orthorhombic PPbTe2Y4 (Imma) by r²SCAN -> incompressibility 66 GPa
2H-MoSSe (P63mc) by r2SCAN+rVV10 -> calculated band gap E_g 0.87 eV; vs experiment: MoSSe (P3m1): optical gap = 1.68 eV (film, 1 layer, photoluminescence)